vdW-DF2 gives chalcopyrite ZnGeP2 (I-42d, No. 122) a volume per atom of 22.6 Å3/atom. Measurements on it find a volume of 20.05 Å³/atom (diffraction). SevenNet-0 (machine-learned potential) predicts that WCo4Ti5 (P4/mmm) has a volume per atom of 13.8 Å3/atom. MACE-MPA-0 (machine-learned potential) gives MnFe4Pt3Pd4 (Pmmm, No. 47) (remark: not the ground state) a volume per atom of 14.5 Å3/atom. HISS predicts that W2MoSiC4 (P3m1, No. 156) (-3% biaxial strain in the (0001) plane, other dimensions held) has a calculated bandgap of 0.00 eV. PET-OMat-S (machine-learned potential) gives ReNi7 (P-6m2, No. 187) a volume per atom of 11.2 Å3/atom. LDA (VWN) predicts that 3R-MoSe2 (R3m) (+1% uniaxial strain along [0001]) has a hole effective mass mh* harmonically averaged over directions of 1.048 m0. As measured, MoSe2 (phase not stated) has a hole mass of 0.75 m_e (monolayer, spin-resolved, heavier of two spin-split valence bands). vdW-DF-C09 gives cubic BaZrO3 (-1% biaxial strain in the (110) plane) a volume per atom of 14.5 Å3/atom. In experiments on unstrained BaZrO3 (Pm-3m), the volume is 14.73 Å³/atom (diffraction). WC gives D022 VPt3 (I4/mmm, No. 139) a magnetization M of 0.12 μB per atom. Measurements on it find a saturation moment per atom of 0.025 μB (4.2 K, high-field magnetization to 150 kOe). MACE-MPA-0 (machine-learned potential) gives ZrVFe2Ir2Ga2 (P-4m2, No. 115) a min. optical phonon freq. at Γ (imag. as negative) of 77.69 cm^-1. DFT-HSE06 predicts that MgHg7Te8 (I-42m, No. 121) has a calculated bandgap of 0.28 eV. DFT-r2SCAN gives Sr4As2ClBr (P-1, No. 2) (P-1 order) a formation energy per atom of -1.93 eV atom⁻¹. MACE-MPA-0 (machine-learned potential) predicts that Sr2Mo2CP2 (C2/m) (+2% biaxial strain in the (100) plane) has a strain energy of 5.469 meV atom⁻¹ and a half-trace of the in-plane stress tensor (compression negative) of 2.051 GPa. r²SCAN+D3(BJ) predicts that ε-TeI4 has an electron effective mass m* of 1.11 m0. r²SCAN+rVV10 gives AlNbRu2Co2 (Imm2, No. 44) a calculated bandgap of 0.00 eV. DFT-HSE06 gives CuAl2O4 spinel (remark: doubtful: the run may have ended in a false, metastable or unconverged electronic or spin state) a maximum local spin moment of 0.653 μB. rev-vdW-DF2 gives Hf2TeOH2Br2 (Pm, No. 6) a calculated lowest direct band-gap energy E_dir of 1.259 eV. PBEsol+SOC predicts that CoPt2Cu (P4/mmm, No. 123) has a mean density of states in a window of roughly ±0.2 eV centred on EF of 0.798 states/eV per atom, a maximum local spin moment of 1.893 μB and a maximum on-site orbital magnetic moment (absolute value) of 0.056 μB. DFT-r2SCAN predicts that LiBi4Nb3O14 (C2/c) has a unit-cell edge length a of 13.08 angstrom, a b lattice parameter of 7.698 angstrom, a cell length c of 12.19 angstrom, a mass per unit volume of 7.438 g cm⁻³, a nearest-neighbor distance averaged over all atoms of 1.988 angstrom and a conventional unit cell angle β of 101.7 deg. Experiment gives it a = 13.035, b = 7.647, c = 12.217 Å (diffraction, on the paper's own axes). DFT-r2SCAN gives CuGaO2 (Pna21) (-1.6% biaxial strain in the (010) plane) a strain energy of 2.390 meV atom⁻¹ and a half-trace of the in-plane stress tensor (compression negative) of -1.999 GPa. DFT-r2SCAN predicts that CoNi12Cu3 (P4/mmm) has a unit-cell edge length a of 3.495 angstrom, a cell length c of 13.96 angstrom, a mass per unit volume of 9.289 g cm⁻³ and a nearest-neighbor distance averaged over all atoms of 2.462 angstrom. DFT-HSE06 gives SnBi2PbO6 (R3, No. 146) a calculated bandgap of 2.99 eV. DFT-HSE06 predicts that Cd4S3Se (Pmn21, No. 31) has a formation energy per atom of -0.75 eV atom⁻¹. rev-vdW-DF2 gives TaS2 (R-3m) (at 1.5 GPa) a mean density of states in a window of roughly ±0.2 eV centred on EF of 0.488 states/eV per atom. HISS gives V3MoC4 (I4/mmm, No. 139) (remark: doubtful: it includes the strain energy of another functional's geometry) an energy relative to the ordered P4/mmm structure of -4.408 meV atom⁻¹.